Calculated properties

Fe2PdPtTe8 (space group C2/m, #12) | PBEsol+SOC | N(E) within ~0.4 eV of EF: 0.695 states/eV per atom | highest spin moment of any atom: 0.704 μB | maximum absolute local orbital moment: 0.070 μB
caesium niobate (space group P4mm, #99) | rSCAN (remark: doubtful: it includes the strain energy of another functional's geometry) | E_f: -2.70 eV/atom
ordered PbS0.5Te0.5 (space group R-3m, #166) | HSE | calculated Eg: 1.02 eV
Ti4AlN3 (space group P63/mmc, #194), ε_biax = +3% in the (10-10) plane | LDA+U | atomic volume: 11.5 Å3/atom [expt.: unstrained Ti4AlN3 (P63/mmc): volume 11.33 Å³/atom (diffraction)]
RuF2I2 (space group Cmmm, #65) | DFT-LDA (remark: not the ground state) | net magnetization: 0.10 Bohr magnetons per atom
Hf4Ru3Zn (space group P4/mmm, #123) | DFT-LDA | N(E) within ~0.2 eV of EF: 0.294 states/eV per atom
C10H6B2F4N4 (space group C2/m, #12), at 4 GPa | HSE06+D3(BJ) (remark: without LO-TO splitting) | maximum zone-center phonon frequency (no LO-TO splitting): 3529 cm-1
AuSbSe (space group C2/m, #12) | r²SCAN | E_f: -0.12 eV/atom
TiPdPb (space group F-43m, #216) | EAM (force field) | bulk modulus B0: 92 GPa
In3Y4Fe2 (space group P2/m) | MACE-MPA-0 (machine-learned potential) | modulus of rigidity (Hill average): 32.49 GPa | modulus of elasticity (Hill average): 81.90 GPa | Poisson's ratio (Voigt–Reuss–Hill average): 0.260 | polycrystalline longitudinal sound velocity: 3.995 km s⁻¹ | vt (polycrystal): 2.274 km s⁻¹ | Debye temperature from elastic wave velocities: 261.5 K
Al2Ti2O7 (space group Fd-3m, #227) | rigid-ion Morse (force field) | modulus of rigidity (Hill average): 88.08 GPa | modulus of elasticity (Hill average): 231.7 GPa | elastic constant C11: 502.3 GPa | elastic constant C12: 62.62 GPa | elastic constant C44: 42.49 GPa | Poisson's ratio (Voigt–Reuss–Hill average): 0.315
Al3B3N4As2 (space group Amm2, #38) | r²SCAN+D3(BJ) | reflectance at 589 nm: 19.90 % | refractive index at a wavelength of 589 nm: 2.572 | optical extinction coefficient at a wavelength of 589 nm: 0.289 | refractive index at a wavelength of 193 nm: 2.258 | optical extinction coefficient at a wavelength of 193 nm: 1.714
Cs2RbAsF6 (space group Fm-3m, #225), ε_biax = +2.4% in the (110) plane | MACE-MPA-0 (machine-learned potential) | atomic volume: 22.6 Å3/atom
SbPTe (space group P4/nmm, #129) | HSE06+D3(BJ) | E_f: 0.27 eV/atom
Sc2Te3 (space group Fddd), at 1.5 GPa | HSE | longest Sc bond length in the first coordination shell: 2.919 Å | volumetric change: -3.592 %
MgPt4PdSb (space group P4/mmm, #123), ε_biax = +1.5% in the (001) plane | HSEsol | N(E) within ~0.2 eV of EF: 0.281 states/eV per atom